Calculated properties

Crystal, Space group, Case, observed, Theory, Remark, Result
LiHfPtAl, #216, using the LiHfPtIn cell parameters, -, HSE, -, "theoretical direct gap E_g,dir 2.290 eV"
Mg2Cd5STe6, #160, -, -, optB88-vdW, -, theoretical band gap 0.37 eV
zinc-blende GaAs, F-43m, +4.5% shear strain between [001] and [110], unstrained GaAs (F-43m): band gap 1.43 eV (bulk), r²SCAN, -, "theoretical direct gap E_g,dir 0.752 eV"
MgCd2S3, P-3m1, -, -, r2SCAN+D3(BJ), without LO-TO splitting, highest phonon wavenumber at q = 0 (without LO–TO splitting) 330 cm^-1
Ag2HgPbS2Te2, Fmm2, -, -, r²SCAN, -, atomic volume 29.9 Å^3/atom
Cd4Zn3S5Te2, #160, "(0001) biaxial strain, ε = +0.5%", -, GGA-PBEsol, -, E(ε) − E(0) 0.359 meV atom⁻¹; average of the two in-plane principal stresses (tension taken as positive) 0.462 GPa
epsilon-MoO3, -, -0.75% uniaxial strain parallel to [001], unstrained MoO3 (Pnma): volume 12.69 Å³/atom (diffraction), r2SCAN+rVV10, -, atomic volume 12.3 Å^3/atom
Lu2InBiO6, #146, -, -, MACE-MPA-0+D3(BJ) (machine-learned potential), -, shear modulus (VRH average) 58.10 GPa; Young's modulus (Voigt–Reuss–Hill average) 154.1 GPa; elastic constant C11 252.2 GPa; elastic constant C12 136.3 GPa; elastic constant C13 104.2 GPa; elastic constant C33 175.1 GPa
LaAuSi2, R-3m, -, -, PET-OMAD-S (machine-learned potential), doubtful: it relaxed to a cell whose proportions differ from the given one's by over 8%; without LO-TO splitting, highest phonon wavenumber at q = 0 (without LO–TO splitting) 254 cm^-1
Ga2STe2, #44, -, -, DFT-LDA, -, atomic volume 27.2 Å^3/atom
BaInGe, #62, -, -, SevenNet-0 (machine-learned potential), -, atomic volume 31.0 Å^3/atom
Co5Ni, P4/mmm, -, -, r2SCAN-L, -, magnetization M 1.53 Bohr magnetons per atom